crystal, space group, system, functional, cell volume per atom [Å^3/atom], expt.
BaSrF2, C2/m, -, DFT-r2SCAN, 28.4, -
IrTeS₂, #12, -, DFT-PBEsol, 21.0, -
wurtsalt ZnZrN₂, -, under biaxial strain of +3% in the (0001) plane, PET-MAD-S 1.6 (machine-learned potential), 12.8, -
NiPS, #156, -, rVV10, 15.7, NiPS (P213): volume 14.16 Å³/atom (diffraction)
AuAsTe₄, #12, -, PET-OMat-S (machine-learned potential), 27.8, -
TiPtGa, #194, -, HISS+SOC, 15.0, -
Mg₂HgZnS₄, #156, external pressure of 1 GPa, WC, 22.1, -
zinc-blende CoN, -, -, TM, 9.4, -